Within MACE-MPA-0 (machine-learned potential), MnFePt3Ni3 [P-4m2] (-3% isotropic strain within the (001) plane) is found to have a volume of 13 Å³/atom.
TiCo [P-6m2] was studied in PBEsol, where its volume equals 13 Å³/atom.
Hf4Al2CN [P-3m1] (-1.6% isotropic strain within the (0001) plane) was studied in PBE, where its volume equals 16 Å³/atom.
Au3AgIn [P3m1] (-1% isotropic strain within the (0001) plane) was studied in PET-OMat-S (machine-learned potential), where its volume equals 21 Å³/atom.
SnSi3 [P3m1] (at 1.5 GPa) was studied in GFN1-xTB (tight binding), where its volume equals 24 Å³/atom.
Within PBEsol, LaYTa2O8 [C2] is found to have a volume of 13 Å³/atom.
Within r2SCAN, ScNbO4 [P-4m2] is found to have a volume of 11 Å³/atom.
Measurements on unstrained GaN (P63mc) find a volume of 11.52 Å³/atom (diffraction). Within PET-MAD-S 1.6+D3(BJ) (machine-learned potential), wurtzite GaN [P63mc] (+2.4% biaxial strain in the (11-20) plane) is found to have a volume of 12 Å³/atom.
Within PBEsol, InAl2BAs4 [P3m1] is found to have a volume of 22 Å³/atom.
Pd2AuAg [C2/m] (at 15 GPa) was studied in EAM (force field), where its volume equals 15 Å³/atom.
Within PBEsol, SnSi2CGe2 [I-4m2] (-1.6% isotropic strain within the (001) plane) is found to have a volume of 19 Å³/atom.
Within PBE, Ge3Si3N8 [Pm] (uniaxial strain ε = +1% along [001]) is found to have a volume of 12 Å³/atom.
Within LDA, Sn3Si5 [Amm2] is found to have a volume of 24 Å³/atom.
GeSnO4 [Cmmm] (+1.5% uniaxial strain along [010]) was studied in rigid-ion Morse (force field), where its volume equals 11 Å³/atom.
RuCoSi4 [R-3m] was studied in PBEsol, where its volume equals 14 Å³/atom.
Ta3NbO10 [Pm] (at 10 gigapascals) was studied in SevenNet-l3i5+D3(BJ) (machine-learned potential), where its volume equals 13 Å³/atom.
Within CHGNet 0.3.0 (machine-learned potential), PrHg2 [P6/mmm] (remark: not the ground state) is found to have a volume of 26 Å³/atom.
Within PBEsol, Zr2N [P42/mnm] is found to have a volume of 16 Å³/atom.
In5Bi3 [I4/mcm] (+1.5% uniaxial strain along [110]) was studied in SevenNet-0 (machine-learned potential), where its volume equals 30 Å³/atom.
ZrCu2Au [Fm-3m] was studied in MACE-MPA-0 (machine-learned potential), where its volume equals 16 Å³/atom.
Within PBEsol, NaAuC2N2 [R-3] is found to have a volume of 17 Å³/atom.
Within GFN1-xTB (tight binding), Si2CGe [R3m] is found to have a volume of 17 Å³/atom.
When unstrained InGaO3 (P63/mmc) is measured, the volume is 11.42 Å³/atom (diffraction). InGaO3 [R32] (-0.5% isotropic strain within the (11-20) plane) was studied in PET-OMAD-S (machine-learned potential), where its volume equals 11 Å³/atom.
Within PBE, LaAl2B [P6222] is found to have a volume of 19 Å³/atom.
Within MACE-MPA-0 (machine-learned potential), MgPb2Se2Te [Imm2] (+1.5% isotropic strain within the (010) plane) is found to have a volume of 30 Å³/atom.
In the lab, unstrained PbTeO3 (C2/c) shows a volume of 17.46 Å³/atom (295 K, diffraction). Within SevenNet-0 (machine-learned potential), PbTeO3 [P21/m] (uniaxial strain ε = +2% along [010]) is found to have a volume of 18 Å³/atom.
Ga2TeSe [P-6m2] (at 4 gigapascals) was studied in PBEsol+D3, where its volume equals 25 Å³/atom.
InBaH3 [Pm-3m] was studied in r2SCAN, where its volume equals 16 Å³/atom.
PbSiGe6 [Amm2] was studied in GFN1-xTB (tight binding), where its volume equals 26 Å³/atom.
Within PET-MAD-S 1.6 (machine-learned potential), InAlSb2 [Cm] (+0.75% biaxial strain in the (010) plane) is found to have a volume of 32 Å³/atom.
Ti2PtAu [P4/mmm] was studied in PET-OMat-S (machine-learned potential), where its volume equals 16 Å³/atom.
In experiments on MgAu (Pm-3m), the volume is 17.48 Å³/atom (diffraction). B2 MgAu [Pm-3m] was studied in PW91, where its volume equals 18 Å³/atom.